DFT results

Crystal  Space group  Case  Theory  Remark  Result  measured
(11-20) trigonal Zn2BeSSe2 surface  P3m1  thickness t = 5.7 Å  PBEsol+D3(BJ)  doubtful: it includes the strain energy of another functional's geometry  surface energy per unit area 0.65 J/m²  -
ordered Hf0.5Ti0.5Si  -  (100) film, slab thickness of about 7 Å, indexed in the ordered cell, Ti atoms nearest the surface replaced with Nb  PBE  -  workfunction 3.92 eV  -
orthorhombic Sn2Ni2CuAg3  Amm2  Ni_Cu[0], 32 atoms per supercell  PBEsol  -  avg. 1NN radial relaxation around the defect (+ outward, − inward) -0.060 Å; greatest distance moved by any host atom 0.498 Å  -
hexagonal tantalum diselenide (TaSe2)  P63/mmc  V_Ta[0], in the selenium-rich limit, using a cell of 24 atoms  PBE  doubtful: it includes the strain energy of another functional's geometry  E_f 1.36 eV  -
orthorhombic cadmium antimonide (CdSb)  Pbca  (001) surface, thickness t = 4.3 Å  PBEsol  -  surface energy per unit area 0.38 J/m²  -
skutterudite cobalt triphosphide  -  Ru_Co, substitution level 1/8  revPBE  doubtful  electronic DOS in a window of about ±0.4 eV centered on the Fermi energy 0.099 states/eV per atom  -
orthorhombic molybdenum tetraboride (MoB4)  Immm  B_i[0], 25 atoms per supercell  r²SCAN  -  electronic DOS in a window of about ±0.4 eV centered on the Fermi energy 0.144 states/eV per atom  -
HfSSe  -  sheet  revTPSS  doubtful  IP 5.93 eV  -
trigonal ordered Sn0.5Ge0.25Si0.25  P3m1  Ge_Si[0] (next to 1 Ge and 3 Sn), 32-atom cell, chemical potentials of the pure elements  PBEsol  -  E_f -0.17 eV  -
(110) HP3-silicon disulfide surface  -  thickness t = 10.0 Å  HSE06@PBE  -  electron affinity χ 3.94 eV  -
(001) rock-salt scandium antimonide surface  Fm-3m  thickness t = 8.8 Å  PBE  -  workfunction 4.15 eV  -
cubic nickel disilicide (NiSi2)  Fm-3m  (110) surface, thickness t = 9.5 Å  PBEsol  -  mean nearest-neighbour (NN) spacing 2.302 Å; slab thickness between the outermost nuclei 7.695 Å; smallest interatomic separation 2.262 Å  -
(110) orthorhombic Bi2Ca surface  Cmcm  thickness t = 9.1 Å  LDA  -  electronic DOS in a window of about ±0.2 eV centered on the Fermi energy 0.403 states/eV per atom  -
orthorhombic PtTiSi2  Pmn21  -  LDA  -  electronic DOS in a window of about ±0.2 eV centered on the Fermi energy 0.380 states/eV per atom  -
(311) fcc magnesium surface  -  thickness t = 8.1 Å  r²SCAN+D4  -  electronic DOS in a window of about ±0.2 eV centered on the Fermi energy 0.460 states/eV per atom  -
(110) 3C-silicon carbide surface  -  4.6 Å layer with hydrogen surface passivation  PBE  -  electron affinity χ 2.52 eV  -
monoclinic Ga6P3Sb2As  Pm  -  PBEsol  -  atomic volume 23.1 Å3/atom  -
(11-20) hexagonal ordered Zr0.5Ti0.5Ge surface  P-6m2  thickness t = 7.9 Å  PBE  -  calculated band-gap energy 0.00 eV  -
(11-20) trigonal Al2CaSi2 surface  P-3m1  thickness t = 6.2 Å  LDA  -  calculated band-gap energy 0.00 eV  bulk Al2CaSi2 (Al2CaSi2 type, P-3m1): band gap 0 eV (a metal, no gap)
trigonal Sc3In4GaBAl3N12  P3  -  PBEsol  -  calculated band-gap energy 1.31 eV  -
(11-20) hexagonal Ti2PBr surface  P-6m2  thickness t = 6.7 Å  PBE  -  electronic DOS in a window of about ±0.2 eV centered on the Fermi energy 0.872 states/eV per atom  -
orthorhombic ordered In0.2Ga0.6Al0.2Sb  Imm2  V_Sb[0] (site 3 of 5), 30 atoms per supercell  PBE  -  avg. 1NN radial relaxation around the defect (+ outward, − inward) -0.041 Å; greatest distance moved by any host atom 0.902 Å  -
(001) orthorhombic ordered Ge0.25Si0.75 surface  Cmcm  3.9 Å layer with hydrogen surface passivation  PBEsol  -  electron affinity χ 3.01 eV  -
trigonal selenium (Se)  P3121  -  r²SCAN+rVV10  -  calculated maximum bandgap in the neighbourhood of the Fermi energy 0.656 eV; calculated HOMO-LUMO energy gap ΔEHL 0.656 eV  band gap 1.8 eV (hexagonal selenium, quoted experimental value)
(110) cubic boron arsenide surface  -  thickness t = 21.9 Å  HSE06@PBE  -  IP 5.38 eV  -
(110) cubic NiMoSi surface  F-43m  thickness t = 7.9 Å  SevenNet-l3i5 (machine-learned potential)  -  surface energy per unit area 2.01 J/m²  -
tetragonal Ni2Pt  I4/mmm  -  PBEsol  -  unit-cell parameter a 2.643 Å; c lattice constant 10.37 Å; calculated density 14.32 g/cm³; mean nearest-neighbour (NN) spacing 2.491 Å; smallest interatomic separation 2.435 Å  -
rhombohedral ordered In0.5Ga0.5Se0.5Te0.5  R3m  sheet, 2-layer slab  PBE+D3(BJ)  doubtful  IP 4.80 eV  -
(010) monoclinic AgW3Ta surface  Cm  thickness t = 4.6 Å  PBE  -  electronic DOS in a window of about ±0.2 eV centered on the Fermi energy 1.049 states/eV per atom  -
orthorhombic ReWO6  Pmma  As_O (site 1 of 5), x_As = 8.33%  PBEsol  -  electronic DOS in a window of about ±0.4 eV centered on the Fermi energy 0.204 states/eV per atom  -
BiSbI3Br3  -  sheet  PET-OMAD-S+D3(BJ) (machine-learned potential)  doubtful: the cell and its end members may not have kept one structure  mixing enthalpy ΔH_mix with respect to BiSbI6 and BiSbBr6 in the same 2D structure 1.055 meV atom⁻¹  -
monoclinic NbTiC2  P2/m  -  SCAN  doubtful: it includes the strain energy of another functional's geometry  E_form -0.87 eV atom⁻¹  -